DFT results

Formula & Symmetry & System & measured & Method & Remark & Result \\
\hline
BiGa$_{3}$O$_{6}$ & Pbcm, orthorhombic & spin polarization neglected & - & r²SCAN+U+rVV10 & - & density 7.90 g/cm³ \\
wurtzite BeO & P63mc & - & - & diffusion Monte Carlo on cohesion (with LDA's fixed nodes, against r²SCAN+rVV10) & - & correction by diffusion Monte Carlo to the cohesive energy -0.30 eV per atom \\
CrSi2 & Fddd & - & CrSi2 (P6222): bulk modulus 172 GPa (single crystal) & DFT (r2SCAN) & - & bulk modulus 216 GPa \\
Cu$_{2}$CrNb$_{2}$S$_{6}$ & P$\bar{3}$m1, trigonal & - & - & r²SCAN+rVV10 & the magnetic order is undecided & magnetic moment 0.28 μB per atom \\
Na$_{2}$Se$_{2}$O$_{7}$ & P$\bar{1}$, triclinic & - & - & hybrid DFT (HSE06) & - & theoretical least direct gap 5.35 eV; density 3.23 g/cm³; energy above competing phases -7 meV/atom \\
Cr2SnTe5 & P21/m & - & - & r²SCAN+rVV10 & - & theoretical band gap 0.00 eV \\
CoBi3 & P2/c & - & - & r²SCAN+rVV10 & - & formation energy 0.19 eV per atom \\
Al5O3N3 & Pmm2 & - & - & hybrid DFT (HSE06) & - & theoretical band gap 5.04 eV \\
Rb$_{2}$CdOF$_{2}$ & Immm, orthorhombic & - & - & hybrid DFT (HSE06) & - & theoretical band gap 2.66 eV \\
Ca$_{2}$CuSe$_{3}$ & P3m1, trigonal & - & - & DFT (r2SCAN) & - & theoretical band gap 0.00 eV \\
Cu$_{3}$In$_{3}$Ga$_{2}$P$_{2}$S$_{6}$ & Cm, monoclinic & - & - & HSE06, with r²SCAN's spin-orbit correction & - & theoretical band gap in the cell 1.60 eV \\
VPS$_{3}$ & C2/m, monoclinic & - & - & r²SCAN+rVV10 & - & shear modulus 23 GPa; Young's modulus 57 GPa \\